Calculations on a (100)-oriented surface of Ru2GaP (P21, no. 4) (d_slab = 9.5 Å) with DFT (PBE) yield an average nearest-neighbor distance ⟨d_NN⟩ of 2.341 Å, a slab thickness d between the centres of the outermost atoms of 8.732 Å and a minimum nearest-neighbour distance of 2.249 Å.
With AM05, we obtain for oxygen-site nitrogen in ZrO2 (Ccce, no. 68) (6.25% N-doped, under -3.6% (110) epitaxial strain) a calculated largest gap near E_F of 2.559 eV and a calculated gap between the highest occupied and lowest unoccupied levels of 0.105 eV. Experimentally, undoped ZrO2 (P21/c) has a band gap of 5.5 eV.